Simulation summary

Y2TeSe in R3m, +1.5% uniaxial strain along [11-20] by r²SCAN => length of lattice vector c 21.68 Å, crystal density 5.963 g cm⁻³, average nearest-neighbor distance 2.911 Å, shortest Y–X distance (X in the first shell) 2.821 Å, largest Y–ligand distance in the first coordination shell 3.159 Å, mean transverse strain ε_trans -0.414 %
monoclinic antimony (Sb) in C2/m by r2SCAN+D3(BJ) => ⟨d_NN⟩ (Sb site, 3-fold coordination) 2.912 Å
cubic W₃P in Pm3̄n by r²SCAN => crystal density 16.50 g cm⁻³, average nearest-neighbor distance 2.519 Å, unit-cell parameter a 4.894 Å, ⟨d_NN⟩ (W site, 14-fold coordination) 2.844 Å
rhombohedral ZnMg₄O₅ in R3̄m by AM05 => electron band mass 0.34 mₑ
orthorhombic Zn₃CdSeTeS₂ in Pmm2 by r²SCAN (remark: without LO-TO splitting) => maximum zone-center phonon frequency (no LO-TO splitting) 306 cm-1
SbNTe in P21/c, +3% biaxial strain in the (001) plane by PET-OMat-S+D3(BJ) (machine-learned potential) (remark: doubtful: it relaxed to a cell whose proportions differ from the given one's by over 8%; without LO-TO splitting) => maximum zone-center phonon frequency (no LO-TO splitting) 2411 cm-1
WAgPtNi in I-4m2 by r²SCAN => formation energy from the elements 0.28 eV/atom
AlB2-type zirconium diboride by r2SCAN+rVV10 => mean density of states in a window of roughly ±0.4 eV centred on E_F 0.100 states/eV per atom
orthorhombic ZrTiGe in Ima2 by rev-vdW-DF2 => mean density of states in a window of roughly ±0.2 eV centred on E_F 0.551 states/eV per atom
cubic barium zinc tungstate (Ba₂ZnWO₆) in Fm3̄m, (110)-plane biaxial strain: +3.6% by DD-RSH-CAM => computed smallest valence-to-conduction band gap at the same k-point 5.526 eV
triclinic ZnCdSi₂SbP₃ in P1 by r2SCAN+SOC => volume 22.0 Å3/atom
Zn2ZrTi in P4mm by GGA-PBEsol => ρ(300 K) 41.1 uOhm cm
cubic GaCaH₅ in F4̄3m by GGA-PBEsol => direction-averaged hole mass m_h (harmonic mean) 0.603 mₑ
orthorhombic Ga₃InN₄ in Amm2 by r²SCAN => formation energy from the elements -0.45 eV/atom
orthorhombic Y₂SeSCl₂ in Pmm2 by rVV10 => volume 27.8 Å3/atom
tetragonal Zn₂ZrAl in P4/mmm by PET-MAD-S 1.6 (machine-learned potential) (remark: doubtful: it relaxed to a cell whose proportions differ from the given one's by over 8%) => formation energy from the elements -0.24 eV/atom
trigonal Ta₃HfC₂As₂ in P3m1 by r2SCAN+rVV10 (remark: doubtful: it includes the strain energy of another functional's geometry) => formation energy from the elements -0.84 eV/atom
LiSr2PO in P4/mmm by r²SCAN => electron band mass 0.23 mₑ
monoclinic Al₄InSb₅ in Cm, lattice parameters set to GaAl₄Sb₅ values by r²SCAN (remark: without LO-TO splitting) => maximum zone-center phonon frequency (no LO-TO splitting) 333 cm-1
BeO in I4/m, +1.5% biaxial strain in the (001) plane by r²SCAN => volume 8.2 Å3/atom [observed: unstrained BeO (P63mc): volume 6.90 Å³/atom (diffraction)]
MgCd5Se6 in R3 by r²SCAN => unit-cell parameter a 7.479 Å, length of lattice vector c 21.12 Å, crystal density 5.163 g cm⁻³, average nearest-neighbor distance 2.623 Å
rhombohedral YRb₃Br₆ in R3̄, lattice parameters set to Rb₃ScBr₆ values by GGA-PBEsol => frequency of the lowest Γ-point optical mode (negative values denote imaginary frequencies) 33.02 cm-1, average high-frequency dielectric constant 2.898, n_avg (long-wavelength limit, mean over directions) 1.702, optical anisotropy Δn (n_e − n_o) 0.012
hexagonal Fe₆BSiGe in P6̄ by r²SCAN => formation energy from the elements -0.19 eV/atom
Sn2TeSe6 in P-31m by DFT-LDA => formation energy from the elements -0.21 eV/atom